Computed values

Experiment gives MgDy (Pm-3m) a volume of 27.13 Å³/atom (diffraction). r²SCAN gives CsCl-type MgDy an atomic volume of 28.7 Å³/atom.
As measured, TaVO5 (Pnma) has a volume of 16.19 Å³/atom (diffraction). PBEsol+U gives TaVO₅ (Pmm2, no. 25) an atomic volume of 12.9 Å³/atom.
GGA-PBE predicts that HgCd₂Zn₂S₅ (R3m, no. 160) (biaxially strained by +3% in the (0001) plane) has an atomic volume of 24.7 Å³/atom.
GGA-PBE gives Ba2TiSnO6 (Amm2) an atomic volume of 14.1 Å³/atom.